| formula | symmetry | case | method | volume [A^3/atom] | experiment |
|---|---|---|---|---|---|
| strontium silver copper fluoride (SrAg2CuF8) | I-4, No. 82 | - | DFT-PBEsol | 13.1 | - |
| Cr2 O7 P2 | P2_1/c, No. 14 | - | PET-OMat-S (machine-learned potential) | 12.1 | Cr2 O7 P2 (C2/c): volume = 11.83 Å³/atom (140 K, diffraction) |
| magnesium cadmium zinc telluride (Mg2CdZnTe4) | Cm, No. 8 | - | DFT-PBEsol | 32.0 | - |
| C12H16CdN2S8 | C2/m, No. 12 | -1.6% biaxial strain in the (010) plane | r2SCAN+D3(BJ) | 13.4 | - |
| Sr3MnN3 | P63/m | spins ferromagnetic | DFT-PBEsol | 18.6 | - |
| Pt8Cu3AgGa4 | Immm | at 5 GPa | DFT-r2SCAN | 14.0 | - |
| Si | Ia-3 | +3.6% uniaxial strain along [001] | WC | 18.5 | unstrained Si (Ia-3): volume = 18.26 Å³/atom (diffraction) |
| Ba3Ni intermetallic | Cmmm, No. 65 | - | MACE-MPA-0 (machine-learned potential) | 50.1 | - |
| TaCoNiAl5 intermetallic | Pmm2, No. 25 | - | DFT-PBEsol | 13.8 | - |
| Ge2 Ni1 Pd2 Si1 | P-4m2, No. 115 | - | SG4 | 14.4 | - |
| C6H8N8O8 | C2/m, No. 12 | at 4.5 GPa | rVV10 | 8.3 | C6H8N8O8 (C2/m) at ambient pressure: volume = 9.69 Å³/atom (294 K, diffraction) |
| GeBi2Te4 | R3m | R3m order with 30% unlike pairs | rev-vdW-DF2 | 32.5 | GeBi2Te4 (R-3m): volume = 29.61 Å³/atom (diffraction) |